{"compound": "AlAgCs2C6", "space_group": "Amm2", "method": "evGW0 from PBE", "least direct gap by evGW0 [eV]": 5.49}
{"compound": "sodium peroxide", "space_group": "P-62m", "method": "evGW0 from r²SCAN", "least direct gap by evGW0 [eV]": 7.05}
{"compound": "orthorhombic ZnSiN2", "space_group": "Pna21", "method": "evGW0 from r²SCAN", "least direct gap by evGW0 [eV]": 5.80}
{"compound": "cadmium metaphosphate", "space_group": "P2_12_12_1", "method": "evGW0 from r²SCAN", "least direct gap by evGW0 [eV]": 7.57}
{"compound": "K2Se3", "space_group": "Cmc21", "method": "evGW0 from r²SCAN", "least direct gap by evGW0 [eV]": 2.27}
{"compound": "TiCu3LiS4", "space_group": "P-43m", "method": "evGW0 from PBE", "least direct gap by evGW0 [eV]": 3.05}
{"compound": "SnSr2", "space_group": "Pnma", "method": "evGW0 from r²SCAN", "least direct gap by evGW0 [eV]": 0.80}
{"compound": "anti-CdCl2-type caesium oxide", "expt.": "smallest direct gap = 2.2 eV (powder, 4.2 K, optical absorption)", "method": "evGW0 from r²SCAN", "least direct gap by evGW0 [eV]": 2.64}
{"compound": "InNaS2", "space_group": "R-3m", "method": "evGW0 from r²SCAN", "least direct gap by evGW0 [eV]": 3.66}
{"compound": "Sn2CaSrN4", "space_group": "R-3m", "method": "evGW0 from PBE", "least direct gap by evGW0 [eV]": 2.41}
{"compound": "CaAl2O7B2", "space_group": "R-3c", "method": "evGW0 from r²SCAN", "least direct gap by evGW0 [eV]": 8.72}
{"compound": "Ba2AsO", "space_group": "I4/m", "method": "evGW0 from r²SCAN", "least direct gap by evGW0 [eV]": 2.27}
{"compound": "H2SiO2", "space_group": "P4_12_12", "method": "evGW0 from r²SCAN", "least direct gap by evGW0 [eV]": 11.49}
{"compound": "Be3SrO4", "space_group": "P-62c", "method": "evGW0 from r²SCAN", "least direct gap by evGW0 [eV]": 7.08}
{"compound": "insoluble anhydrite (calcium sulfate)", "method": "evGW0 from r²SCAN", "least direct gap by evGW0 [eV]": 10.64}
{"compound": "magnesium indium selenide", "space_group": "R-3m", "method": "evGW0 from r²SCAN", "least direct gap by evGW0 [eV]": 1.87}